Compound, Space group, Case, Functional, Result, experiment
CuSbAs2, Pmn21, -, r²SCAN, ΔH_f 0.00 eV per atom, -
OsSbTe, P21/c, -, "derived from AMSET without the carriers' screening of phonons (r²SCAN's bands fitted to HSE06's, with spin-orbit coupling), and from the phonons' Boltzmann equation (r²SCAN+rVV10)", "dimensionless figure of merit at 600 K, optimised over electron concentration, with the phonon thermal conductivity scaled from 300 K 0.085", -
ZnInON, Pca21, carriers: electrons, HSE, "m_e* (HSE06, lightest direction) 0.14 m_e; m_e* (HSE06, heaviest direction) 0.16 m_e; assured DOS mass m_d* for electrons from HSE06 0.14 m_e; HSE06 Fermi surface complexity factor for electrons 0.9; assured electron complexity factor (HSE06) 0.9; minimum direct CB1–CB2 splitting near the CBM (HSE06, up to 5 eV) 3.39 eV", -
Zn2TiO4, C2/m, -, r²SCAN, bulk modulus 81 GPa, "Zn2TiO4 (alloy, Fd-3m): bulk modulus 162 GPa (synchrotron XRD in a diamond-anvil cell)"
Cd2SeS, P3m1, -, phonons at Γ and the response to a field (r²SCAN), total (electronic + ionic) dielectric constant passed to AMSET 9.4; effective polar optical phonon energy ħω_po 30 meV, -
(110) AgZn2InTe4 surface, I-42m, -, r²SCAN, surface energy σ 0.29 J m-2, -
(11-22) PbAs2O6 surface, P-31m, -, r²SCAN, surface energy σ 0.56 J m-2, -
Hf3O3N2, Cmcm, -, Boltzmann equation in r²SCAN, "coherence fraction κ_C/(κ_P + κ_C) at 300 K from r2SCAN BTE calculations 2.00 %; max/min LTC anisotropy at 300 K (DFT-r2SCAN + BTE) 1.42; smallest principal value of the lattice thermal conductivity tensor at 300 K calculated with the r²SCAN functional 12.4 W m-1 K-1; average frequency-normalised phonon linewidth at 300 K (Boltzmann transport, r2SCAN) 1.40 %; BTE-calculated mean phonon thermal conductivity κ_ph at 300 K using the r²SCAN functional 15.47 W m-1 K-1", -